Calculated properties

Q: What does r2SCAN give for TaNiAl<sub>2</sub> (I4/mmm)?
A: The volume is 14.5 Å3/atom.

Q: What does PBE give for CoNiGeSi (P21) (+3.6% uniaxial strain along [010])?
A: The volume is 12.1 Å3/atom.

Task: estimate the PET-MAD-S 1.6+D3(BJ) (machine-learned potential) result for InTe (P6<sub>3</sub>/mmc).
Answer: volume 35.4 Å3/atom
In the lab, InTe (Fm-3m) shows a volume of 29.22 Å³/atom (diffraction).

Q: What does PBEsol give for Mg<sub>7</sub>ZnO<sub>8</sub> (Cmmm)?
A: The volume is 9.4 Å3/atom.

Q: What does PBE give for Na2FeCoAs2 (P-4m2)?
A: The volume is 17.6 Å3/atom.

Task: estimate the r2SCAN result for cubic SrZrO3 (Pm-3m).
Answer: volume 14.2 Å3/atom
Experimentally, SrZrO3 (Pnma) has a volume of 13.79 Å³/atom (diffraction).

Task: estimate the PBEsol+U result for rhombohedral BaTiO<sub>3</sub> (remark: doubtful).
Answer: volume 13.0 Å3/atom
Measurements on it find a volume of 12.84 Å³/atom (diffraction).

Q: What does LDA give for 2H-AuAlO2 (P63/mmc)?
A: The volume is 10.7 Å3/atom.

Task: estimate the PBE result for ω-Ti (at 4 GPa).
Answer: volume 16.5 Å3/atom
Measurements on Ti (P63/mmc) at ambient pressure find a volume of 17.64 Å³/atom (diffraction).

Q: What does PBE give for rock-salt PbSe (Fm-3m)?
A: The volume is 30.3 Å3/atom.
In experiments on PbSe (Fm-3m), the volume is 28.71 Å³/atom (diffraction).

Q: What does PBE+U give for GdIr<sub>2</sub>B<sub>2</sub> (Fddd)?
A: The volume is 14.9 Å3/atom.
In the lab, it shows a volume of 14.56 Å³/atom (diffraction).

Task: estimate the GFN1-xTB (tight binding) result for ZrTi3O8 (P-4m2) (at 8 GPa).
Answer: volume 10.3 Å3/atom